First-principles data

| formula | symmetry | system | method | remark | result | experimental value |
|---|---|---|---|---|---|---|
| orthorhombic cesium gadolinium zinc telluride CsGdZnTe3 | Cmcm, #63 | - | DFT-PBE | - | lattice constant a 4.471 Å; lattice constant b 17.322 Å; lattice constant c 11.839 Å | a = 4.416, b = 16.715, c = 11.699 Å (153 K, X-ray diffraction, on the paper's own axes) |
| rock-salt HfC | Fm-3m | - | HSE06+D3 | - | isotropic shear modulus 215 GPa; isotropic Young's modulus 506 GPa; isotropic Poisson's ratio 0.176; elastic constant C11 581 GPa; elastic constant C12 101 GPa; elastic constant C13 101 GPa | shear modulus 193 GPa (polycrystal, 298 K, C/Hf 0.967, adjusted to zero porosity), Young's modulus 464 GPa, Poisson's ratio 0.18 (cubic), C11 500 GPa, C12 114 GPa (B1 NaCl, 298 K) |
| orthorhombic lanthanum nickel boride LaNi12B6 | Cmc21, #36 | - | PBE0 | - | spin moment of Ni 0.00 μB | - |
| cubic lanthanum ruthenium antimonide LaRu4Sb12 | Im-3, #204 | - | revPBE+D3 | - | formation energy -0.39 eV per atom | - |
| perovskite NaMgF3 | Pnma, #62 | - | HSEsol | - | calculated band gap 9.35 eV | - |
| lithiophilite (LiMnPO4) | - | - | r2SCAN+D4 | in its own antiferromagnetic order | magnetic moment 0.00 μB per atom | - |
| orthorhombic sodium zinc tin sulfide Na2ZnSn2S6 | Fdd2, #43 | lattice parameters and atomic positions from r2SCAN+rVV10 | r2SCANh | - | calculated band gap 2.83 eV | band gap 2.71 eV (orthorhombic) |
| chalcopyrite ZnSnP2 | I-42d | - | PBE+D3 | - | electronic permittivity 12.1 | electronic permittivity 8.08 (chalcopyrite, 300 K) |
| CoF2 | P42/mnm | - | rev-vdW-DF2 | - | isotropic shear modulus 33.0 GPa; isotropic Young's modulus 89.9 GPa; isotropic Poisson's ratio 0.363; elastic constant C11 124 GPa; elastic constant C12 104 GPa; elastic constant C13 88.7 GPa | shear modulus 39.22 GPa (rutile, 298 K, Hill average from single-crystal elastic constants, resonance), Poisson's ratio 0.347 (rutile, 298 K, Hill average from single-crystal elastic constants, ultrasonic pulse) |
| rutile MgF2 | - | - | HSEsol | - | bulk modulus 106 GPa | bulk modulus 101.32 GPa (tetragonal) |
| rhombohedral LaAlO3 | R-3c | - | DFT-PBE | - | formation energy -3.27 eV per atom | formation enthalpy -1801.6 kJ/mol (perovskite, 298 K) |
| alpha-MnSO4 | - | - | r2SCAN0 | - | calculated least direct gap 7.66 eV | - |
| hexagonal Be | P63/mmc, #194 | - | r2SCAN+D4 | the same as without the splitting, since it has no polar mode | highest phonon at Γ with LO-TO splitting 716 cm⁻¹ | - |
| orthorhombic strontium magnesium tin selenide SrMgSnSe4 | Fdd2, #43 | - | vdW-DF2 | - | formation energy -1.16 eV per atom | - |
| C14 TiCr2 | P63/mmc, #194 | - | MS2 | - | bulk modulus 216 GPa | bulk modulus 159 GPa (C14) |
| rock-salt LiCl | - | - | r2SCAN+rVV10 | - | formation energy -2.13 eV per atom | formation enthalpy -408.3 kJ/mol (at 298 K) |